{"compound": "ordered InP0.5As0.5", "space_group": "P-4m2, No. 115", "method": "PBE+D3", "remark": "without LO-TO splitting", "highest phonon wavenumber at q = 0 (without LO–TO splitting) [cm⁻¹]": 294}
{"compound": "MgPb6Se7", "space_group": "R-3m, No. 166", "method": "GFN1-xTB (tight binding)", "remark": "without LO-TO splitting", "highest phonon wavenumber at q = 0 (without LO–TO splitting) [cm⁻¹]": 205}
{"compound": "cassiterite (O2Sn)", "system": "ε_biax = +1.6% in the (001) plane", "method": "DFT (PBEsol)", "remark": "without LO-TO splitting", "highest phonon wavenumber at q = 0 (without LO–TO splitting) [cm⁻¹]": 706, "experiment": "unstrained O2Sn (rutile (cassiterite), P42/mnm): highest zone-centre phonon 773 cm⁻¹ (Raman)"}
{"compound": "BiO3Ti", "space_group": "Pm-3m, No. 221", "method": "DFT (PBEsol)", "remark": "without LO-TO splitting", "highest phonon wavenumber at q = 0 (without LO–TO splitting) [cm⁻¹]": 540}
{"compound": "FePd", "space_group": "Pm-3m, No. 221", "method": "DFT (PBE)", "remark": "not the ground state; without LO-TO splitting", "highest phonon wavenumber at q = 0 (without LO–TO splitting) [cm⁻¹]": 170}
{"compound": "ZrHfN2", "space_group": "P4/mmm", "method": "DFT (PBEsol)", "remark": "without LO-TO splitting", "highest phonon wavenumber at q = 0 (without LO–TO splitting) [cm⁻¹]": 526}
{"compound": "CoTl3", "space_group": "P4_2/mnm, No. 136", "method": "SevenNet-l3i5 (machine-learned potential)", "remark": "without LO-TO splitting", "highest phonon wavenumber at q = 0 (without LO–TO splitting) [cm⁻¹]": 146}
{"compound": "Al9Ni2Pt", "space_group": "P4/mmm, No. 123", "method": "PET-OMat-S (machine-learned potential)", "remark": "without LO-TO splitting", "highest phonon wavenumber at q = 0 (without LO–TO splitting) [cm⁻¹]": 363}
{"compound": "NiAs-type PtSb", "method": "PET-OMAD-S (machine-learned potential)", "remark": "without LO-TO splitting", "highest phonon wavenumber at q = 0 (without LO–TO splitting) [cm⁻¹]": 180}
{"compound": "hexagonal La2O2S", "method": "MACE-MPA-0 (machine-learned potential)", "remark": "without LO-TO splitting", "highest phonon wavenumber at q = 0 (without LO–TO splitting) [cm⁻¹]": 374}
{"compound": "Cd2MgS2Se", "space_group": "P3m1, No. 156", "system": "ε_biax = -0.8% in the (11-20) plane", "method": "MACE-MPA-0 (machine-learned potential)", "remark": "without LO-TO splitting", "highest phonon wavenumber at q = 0 (without LO–TO splitting) [cm⁻¹]": 329}
{"compound": "NVZr2", "space_group": "P6_3/mmc, No. 194", "method": "MACE-MPA-0 (machine-learned potential)", "remark": "without LO-TO splitting", "highest phonon wavenumber at q = 0 (without LO–TO splitting) [cm⁻¹]": 414}
{"compound": "HfSSe", "space_group": "C2/m, No. 12", "system": "at 4.5 GPa", "method": "PET-MAD-S 1.6+D3(BJ) (machine-learned potential)", "remark": "without LO-TO splitting", "highest phonon wavenumber at q = 0 (without LO–TO splitting) [cm⁻¹]": 320}
{"compound": "AsBiGaIn", "space_group": "R3m, No. 160", "method": "DFT (PBE)", "remark": "without LO-TO splitting", "highest phonon wavenumber at q = 0 (without LO–TO splitting) [cm⁻¹]": 217}
{"compound": "NiSi2Ti", "space_group": "P4/mmm, No. 123", "system": "ε_biax = +1.5% in the (001) plane", "method": "DFT (PBEsol)", "remark": "without LO-TO splitting", "highest phonon wavenumber at q = 0 (without LO–TO splitting) [cm⁻¹]": 404}
{"compound": "Ba2NbO6Ti", "space_group": "P4/mmm, No. 123", "method": "r2SCAN meta-GGA", "remark": "without LO-TO splitting", "highest phonon wavenumber at q = 0 (without LO–TO splitting) [cm⁻¹]": 652}
{"compound": "CHfN2Zr2", "space_group": "P3m1, No. 156", "method": "PET-OMAD-S (machine-learned potential)", "remark": "without LO-TO splitting", "highest phonon wavenumber at q = 0 (without LO–TO splitting) [cm⁻¹]": 602}
{"compound": "ordered HgS0.5Te0.5", "space_group": "R3m, No. 160", "system": "at the lattice parameters of Cd2STe", "method": "Stillinger-Weber (force field)", "remark": "without LO-TO splitting", "highest phonon wavenumber at q = 0 (without LO–TO splitting) [cm⁻¹]": 327}
{"compound": "4H-S2Sn", "system": "ε_biax = +1.6% in the (0001) plane", "method": "PBE+D3(BJ)", "remark": "without LO-TO splitting", "highest phonon wavenumber at q = 0 (without LO–TO splitting) [cm⁻¹]": 338, "experiment": "unstrained S2Sn (P-3m1): highest zone-centre phonon 339 cm⁻¹ (single crystal, room-temperature far-infrared reflectivity)"}
{"compound": "ordered Sn0.75Si0.25O2", "space_group": "Immm, No. 71", "method": "rigid-ion Morse (force field)", "remark": "without LO-TO splitting", "highest phonon wavenumber at q = 0 (without LO–TO splitting) [cm⁻¹]": 932}
{"compound": "AlO2Se2V", "space_group": "Cmmm, No. 65", "method": "PET-OMat-S (machine-learned potential)", "remark": "without LO-TO splitting", "highest phonon wavenumber at q = 0 (without LO–TO splitting) [cm⁻¹]": 802}
{"compound": "Sr2FePtO6", "space_group": "P4/mmm", "method": "PET-OMat-S (machine-learned potential)", "remark": "without LO-TO splitting", "highest phonon wavenumber at q = 0 (without LO–TO splitting) [cm⁻¹]": 628}
{"compound": "Co2SiV", "space_group": "Fm-3m, No. 225", "method": "PET-OMat-S (machine-learned potential)", "remark": "without LO-TO splitting", "highest phonon wavenumber at q = 0 (without LO–TO splitting) [cm⁻¹]": 305}
{"compound": "CCu2N2", "space_group": "I4/mmm, No. 139", "method": "DFT (PBEsol)", "remark": "without LO-TO splitting", "highest phonon wavenumber at q = 0 (without LO–TO splitting) [cm⁻¹]": 1973}
{"compound": "Al2CdO6Sn", "space_group": "P-6m2, No. 187", "method": "MACE-MPA-0 (machine-learned potential)", "remark": "without LO-TO splitting", "highest phonon wavenumber at q = 0 (without LO–TO splitting) [cm⁻¹]": 705}
{"compound": "Al2AsSb", "space_group": "R3m", "method": "PET-OMat-S+D3(BJ) (machine-learned potential)", "remark": "without LO-TO splitting", "highest phonon wavenumber at q = 0 (without LO–TO splitting) [cm⁻¹]": 365}
{"compound": "ordered TiSn0.5Ge0.5O4", "space_group": "Cmm2, No. 35", "method": "MACE-MPA-0 (machine-learned potential)", "remark": "without LO-TO splitting", "highest phonon wavenumber at q = 0 (without LO–TO splitting) [cm⁻¹]": 761}
{"compound": "CdS", "space_group": "P6_3mc, No. 186", "system": "at the lattice parameters of CdSe", "method": "DFT (PBE)", "remark": "without LO-TO splitting", "highest phonon wavenumber at q = 0 (without LO–TO splitting) [cm⁻¹]": 232, "experiment": "CdS (F-43m): highest zone-centre phonon 246 cm⁻¹ (film, 4.1 nm, 100 K, in situ resonant Raman)"}
{"compound": "As2CaGaLi", "space_group": "P3m1, No. 156", "system": "ε_biax = -1.2% in the (0001) plane", "method": "PBE+D3", "remark": "without LO-TO splitting", "highest phonon wavenumber at q = 0 (without LO–TO splitting) [cm⁻¹]": 387}
{"compound": "ordered Zn0.5Hg0.5Se", "space_group": "P-4m2, No. 115", "method": "DFT (PBE)", "remark": "without LO-TO splitting", "highest phonon wavenumber at q = 0 (without LO–TO splitting) [cm⁻¹]": 188}
{"compound": "AgCuIn", "space_group": "R3m, No. 160", "method": "PET-OMAD-S (machine-learned potential)", "remark": "without LO-TO splitting", "highest phonon wavenumber at q = 0 (without LO–TO splitting) [cm⁻¹]": 197}
{"compound": "L12 In3Y", "method": "PET-MAD-S 1.6 (machine-learned potential)", "remark": "without LO-TO splitting", "highest phonon wavenumber at q = 0 (without LO–TO splitting) [cm⁻¹]": 163}